{"formula": "PbHg3S4", "sg": "P-43m", "xc": "HSE06", "theoretical band gap [eV]": 1.19}
{"formula": "orthorhombic Rb2SiAsP", "sg": "Ima2", "case": "on the lattice of K2SiAsP", "xc": "PBEsol+D3", "theoretical smallest direct gap [eV]": 1.649}
{"formula": "Gd2BiO2", "sg": "I4/mmm", "xc": "WC", "theoretical band gap [eV]": 0.00}
{"formula": "thortveitite-type Y2Si2O7", "experimental value": "shear modulus = 65 GPa, Young's modulus = 170 GPa, Poisson's ratio = 0.32", "xc": "r2SCAN", "G_Hill [GPa]": 62.60, "polycrystalline Young's modulus (Hill) [GPa]": 164.7, "Poisson's ratio (Voigt–Reuss–Hill average)": 0.316, "polycrystalline longitudinal sound velocity [km/s]": 7.616, "polycrystalline transverse sound velocity [km/s]": 3.954}